Q: What does TM give for orthorhombic WMoIrRh in Pmmm?
A: The density of states N(E) averaged over approximately EF ± 0.2 eV is 0.488 states/eV per atom and the average Fermi velocity is 7.004 10⁵ m/s.

In the lab, unstrained RhIn (Pm-3m) shows a volume of 16.32 Å³/atom (diffraction).
Task: estimate the PET-OMat-S (machine-learned potential) result for B2 RhIn (-0.8% (110) biaxial strain).
Answer: V/N 17 Å^3/atom

Task: estimate the DFT (PBEsol) result for monoclinic FeIr3 in P2/m.
Answer: isotropic aggregate VS 3.172 km s⁻¹ and Debye temperature derived from elastic moduli 440.4 K

Task: estimate the DFT (LDA) result for tetragonal manganese aluminum in P4/mmm.
Answer: V/N 12 Å^3/atom

Task: estimate the DFT (r2SCAN) result for Be2SeS in Cmmm.
Answer: direction-averaged hole mass mh (harmonic mean) 0.589 m_e, highest zone-center phonon frequency of the computed cell 595.2 cm-1 and ΔE_mix vs. P42/mnm BeS and P42/mnm BeSe 7.302 meV/atom

Q: What does DFT (PBEsol) give for trigonal In2GaN3 in P-3m1?
A: The B0 is 192 GPa.

Task: estimate the PET-OMat-S (machine-learned potential) result for CuAgHgSnSe2Te2 in C2 (+1.6% biaxial strain in the (010) plane).
Answer: V/N 30 Å^3/atom

Task: estimate the DFT (PBEsol) result for tetragonal AgCu2AuSn2 in I4mm ([110]–[001] shear strain: +5.4%).
Answer: calculated band-gap energy 0.0 eV

Task: estimate the DFT (r2SCAN) result for tetragonal AgAlSiS4 in I-4.
Answer: ΔEf -0.9 eV per atom

Measurements on unstrained Pb0.5Sn0.5Te (alloy, cubic rocksalt, Fm-3m) find a highest zone-centre phonon of 41.13 cm⁻¹ (300 K, inelastic neutron scattering).
Task: estimate the CHGNet 0.3.0 (machine-learned potential) result for rhombohedral PbSnTe2 in R3m (uniaxial strain ∥ [1-100]: +2.4%) (remark: without LO-TO splitting).
Answer: highest Γ-point phonon frequency 97 cm-1

Task: estimate the hybrid DFT (HSE06) result for rhombohedral YNaOS in R-3m (using the YAgOS cell parameters).
Answer: calculated lowest direct bandgap 4.139 eV

Q: What does rev-vdW-DF2 give for orthorhombic TaS2F in Imma?
A: The density of states N(E) averaged over approximately EF ± 0.2 eV is 0.178 states/eV per atom.

Q: What does DFT (r2SCAN) give for cubic Rh2CuSn in Fm-3m (using the Rh2CuGe cell parameters)?
A: The density of states N(E) averaged over approximately EF ± 0.2 eV is 0.327 states/eV per atom and the average Fermi velocity is 5.954 10⁵ m/s.

Q: What does r2SCAN+SOC give for trigonal Hf2C in P-31m?
A: The density of states N(E) averaged over approximately EF ± 0.2 eV is 0.802 states/eV per atom.

Q: What does PET-OMat-S (machine-learned potential) give for tetragonal CuIn4AlS8 in P-42m?
A: The ΔEf is -0.6 eV per atom.

Task: estimate the r2SCAN+rVV10 result for hexagonal TiWS2Te2 in P-6m2 (uniaxial strain ∥ [11-20]: +1%).
Answer: mean strain normal to the load axis -0.214 %

Task: estimate the hybrid DFT (HSE06) result for Sb3GaN2As2 in Amm2 (on the lattice of In3GaN2As2).
Answer: calculated band-gap energy 0.0 eV

Q: What does DFT (r2SCAN) give for Sc2Se3 in Immm (remark: without LO-TO splitting)?
A: The highest Γ-point phonon frequency is 280 cm-1.

Task: estimate the DFT (PBEsol) result for trigonal MnNi2Pt9 in P-3m1.
Answer: density of states N(E) averaged over approximately EF ± 0.4 eV 1.257 states/eV per atom, spin polarization near the Fermi level -14.33 %, G_VRH 100.1 GPa, aggregate Young's modulus Y (VRH) 266.4 GPa, highest zone-center phonon frequency of the computed cell 219.4 cm-1 and largest single-site spin moment (m_max) 3.725 μ_B

Q: What does DD-RSH-CAM+SOC give for BaMg2P2O8 in R-3?
A: The calculated band-gap energy is 10.0 eV.

Q: What does DFT (LDA) give for rhombohedral ScGeSbTe4 in R3m (remark: without LO-TO splitting)?
A: The highest Γ-point phonon frequency is 244 cm-1.

Q: What does DFT (PBEsol) give for tetragonal CsBe4P3 in P4/mmm (remark: doubtful)?
A: The ⟨ε∞⟩ is 8.694, the mean phonon thermal conductivity κph at a temperature of 300 K is 8.879 W/mK, the phonon thermal conductivity κph in the plane normal to c at room temperature is 11.77 W/mK, the lattice thermal conductivity parallel to c (300 K) is 3.102 W/mK, the orientation-averaged phonon thermal conductivity at room temperature for isotopically pure material is 8.879 W/mK and the zero-frequency electronic refractive index (directional average) is 2.949.

Q: What does DFT (r2SCAN) give for trigonal NaInSe2 in P-3m1 (remark: without LO-TO splitting)?
A: The highest Γ-point phonon frequency is 216 cm-1.

Task: estimate the hybrid DFT (HSE06) result for orthorhombic YScN2 in Pmmn (+1.5% (001) biaxial strain).
Answer: calculated band-gap energy 0.9 eV